Calculated properties

## TiTaVC3 [P3m1]
r2SCAN results
remark: doubtful: it includes the strain energy of another functional's geometry
ΔE_f: -0.78 eV per atom

## CaCr2F8 [I422]
PBE+U results
ΔE_f: -3.15 eV per atom

## rutile nickelous fluoride
r²SCAN+rVV10 results
largest on-site spin moment: 1.704 μB
experiment: ordered moment 2 μB (rutile, for Ni)

## AlGaIn2N4 [P3m1], P3m1 order with 10% unlike pairs
PBE results
remark: doubtful: it includes the strain energy of another functional's geometry
ΔE_f: -0.28 eV per atom

## vacancy-ordered double perovskite WRb2Cl6 [Fm-3m], -3% biaxial strain in the (111) plane
PBEsol results
mean atomic volume: 25.2 Å3/atom
experiment: unstrained WRb2Cl6 (Fm-3m): volume 27.42 Å³/atom (293 K, diffraction)

## Ba2AsTaS6 [R-3]
PBE results
calculated lowest direct band-gap energy E_dir: 0.953 eV

## H2TaSbS6 [R3]
LDA results
remark: doubtful: it relaxed to a cell whose proportions differ from the given one's by over 8%
N(E) within ~0.2 eV of E_F: 0.438 states/eV per atom

## ordered W0.6Mo0.4 [Fmmm]
PBEsol results
maximum distance from W to its first-shell neighbors: 2.736 Å

## sodium monoxide (Na2O) [Pn-3m]
LDA (VWN) results
calculated lowest direct band-gap energy E_dir: 0.638 eV

## Ti2CaBaO6 [Amm2]
r2SCAN results
maximum distance from Ba to its first-shell neighbors: 2.899 Å

## MoTe2 [Pnnm]
PET-OMat-S (machine-learned potential) results
ΔE_f: -0.08 eV per atom
experiment: MoTe2 (P21/m): formation enthalpy -84 kJ/mol (powder, 298.15 K, quoted from O'Hare and Hope)

## ZnCdGaAl3O8 [R3m]
PBEsol results
effective mass of electrons: 0.30 m0

## Li2SrSnS4 [I-42m], +1.2% uniaxial strain along [100]
GW (G0W0 from PBE) results
calculated energy gap: 3.91 eV
experiment: unstrained Li2SrSnS4 (I-42m): band gap 3.1 eV (powder, optical absorption edge)

## NiPtTi2Si4 [Pm]
WC results
N(E) within ~0.2 eV of E_F: 0.605 states/eV per atom

## TaScSbP [P-6m2], +1.2% uniaxial strain along [0001]
PET-MAD-S 1.6 (machine-learned potential) results
mean atomic volume: 20.1 Å3/atom

## TiAlSnLaO6 [F-43m], -3.6% uniaxial strain along [001]
PBEsol results
calculated energy gap: 1.62 eV

## VNb3O8 [Cmmm], +1.2% uniaxial strain along [001]
PBEsol results
mean atomic volume: 11.3 Å3/atom

## CuSnPF [P4/mmm]
PBEsol results
N(E) within ~0.2 eV of E_F: 0.131 states/eV per atom
Hill shear modulus: 38.76 GPa
Young's modulus (Voigt–Reuss–Hill average): 100.2 GPa
elastic modulus C11: 109.9 GPa
elastic modulus C12: 47.22 GPa
elastic modulus C13: 38.13 GPa

## AlGaInSb3 [Cm]
PBE results
remark: doubtful: it includes the strain energy of another functional's geometry
ΔE_f: -0.13 eV per atom

## Hf4CN3 [C2/m], started as C2/m (form 1)
PBEsol results
mean atomic volume: 11.6 Å3/atom

## Mn2Tl7RbO6 [C2/m]
r2SCAN results
largest on-site spin moment: 4.270 μB

## SrKCO3F [P-6m2], +2% biaxial strain in the (0001) plane, other dimensions held
GLLB-SC results
remark: doubtful
m_h* (harmonic average over directions): 2.769 m0

## MoReO6 [P4/mnc]
PBE results
remark: doubtful
N(E) within ~0.4 eV of E_F: 0.142 states/eV per atom

## klockmannite cupric selenide, +0.75% biaxial strain in the (0001) plane
PBE results
calculated energy gap: 0.00 eV